rhombohedral Ge1 S4 Sb2 (R-3m)
functional: r2SCAN+rVV10
remark: without LO-TO splitting
highest optical phonon frequency at Γ: 294 cm^-1

Sc2ZrN3 (Immm)
functional: MACE-MPA-0 (machine-learned potential)
remark: without LO-TO splitting
highest optical phonon frequency at Γ: 534 cm^-1

tetragonal N2 O1 Ti2 (I4/mmm), in the Zr2N2O lattice
functional: DFT (r2SCAN)
remark: without LO-TO splitting
highest optical phonon frequency at Γ: 480 cm^-1

ZnSnSb2 (R3m)
functional: PET-MAD-S 1.6 (machine-learned potential)
remark: without LO-TO splitting
highest optical phonon frequency at Γ: 205 cm^-1

rhombohedral Cd1 La2 O6 Si1 (R-3), in the MgLa2SiO6 lattice
functional: DFT (r2SCAN)
remark: without LO-TO splitting
highest optical phonon frequency at Γ: 869 cm^-1

tetragonal Au1 Ga1 Se2 (P42/m), (110) plane strained biaxially by +1%
functional: hybrid DFT (HSE06)
remark: without LO-TO splitting
highest optical phonon frequency at Γ: 287 cm^-1

rhombohedral Hg3 Mg2 S4 Te1 (R3m)
functional: DFT (r2SCAN)
remark: without LO-TO splitting
highest optical phonon frequency at Γ: 361 cm^-1

NiAs-type NbS (P63/mmc), -2% uniaxial strain parallel to [1-100]
functional: MACE-MPA-0 (machine-learned potential)
remark: without LO-TO splitting
highest optical phonon frequency at Γ: 383 cm^-1

rhombohedral Ba1 O6 Sr1 Te2 (R-3)
functional: HISS
remark: without LO-TO splitting
highest optical phonon frequency at Γ: 790 cm^-1

Hf3ZrO8 (P-43m)
functional: DFT (PBEsol)
remark: without LO-TO splitting
highest optical phonon frequency at Γ: 720 cm^-1

monoclinic N3 Ta2 Ti1 (Cm)
functional: DFT (PBEsol)
remark: without LO-TO splitting
highest optical phonon frequency at Γ: 637 cm^-1

monoclinic H1 Se1 Te1 Y1 (Pm)
functional: rVV10
remark: without LO-TO splitting
highest optical phonon frequency at Γ: 2239 cm^-1

tetragonal Cu2 In1 Pt2 Sn1 (I4mm)
functional: DFT (r2SCAN)
remark: without LO-TO splitting
highest optical phonon frequency at Γ: 201 cm^-1

KNa4CuO2Se (P4/mmm), +3% uniaxial strain along [001], other dimensions held
functional: DFT (PBEsol)
remark: without LO-TO splitting
highest optical phonon frequency at Γ: 621 cm^-1

rhombohedral Ag2 Al1 Ba1 (R-3m)
functional: PET-MAD-S 1.6 (machine-learned potential)
remark: without LO-TO splitting
highest optical phonon frequency at Γ: 241 cm^-1

orthorhombic S2 Sn1 (Pnnm)
functional: PET-MAD-S 1.6 (machine-learned potential)
remark: without LO-TO splitting
highest optical phonon frequency at Γ: 473 cm^-1
experiment: S2 Sn1 (P-3m1): highest zone-centre phonon 339 cm⁻¹ (single crystal, room-temperature far-infrared reflectivity)

hexagonal Bi1 P1 Sc2 (P63/mmc)
functional: DFT (LDA)
remark: without LO-TO splitting
highest optical phonon frequency at Γ: 344 cm^-1

tetragonal Cu2 Mn1 Se4 Si1 (I-42m), (001) plane strained biaxially by +0.8%
functional: DFT (r2SCAN)
remark: without LO-TO splitting
highest optical phonon frequency at Γ: 396 cm^-1

rhombohedral In4 S1 Se3 (R3m), ε_biax = +2% in the (0001) plane, all other strains zero
functional: r2SCAN+D3(BJ)
remark: without LO-TO splitting
highest optical phonon frequency at Γ: 253 cm^-1

PtAu2 (C2/m)
functional: DFT (PBEsol)
remark: without LO-TO splitting
highest optical phonon frequency at Γ: 168 cm^-1

MgHg3O4 (Pmmm)
functional: DFT (PBEsol)
remark: without LO-TO splitting
highest optical phonon frequency at Γ: 453 cm^-1

monoclinic Al1 Ga3 O8 Ti1 (Cm), 15 GPa
functional: DFT (r2SCAN)
remark: without LO-TO splitting
highest optical phonon frequency at Γ: 883 cm^-1

tetragonal Au2 Ca1 Si2 (I4/mmm), in the CaAu2Ge2 lattice
functional: HISS
remark: without LO-TO splitting
highest optical phonon frequency at Γ: 392 cm^-1

orthorhombic Cs1 N1 O2 (Imm2)
functional: SevenNet-0 (machine-learned potential)
remark: without LO-TO splitting
highest optical phonon frequency at Γ: 1281 cm^-1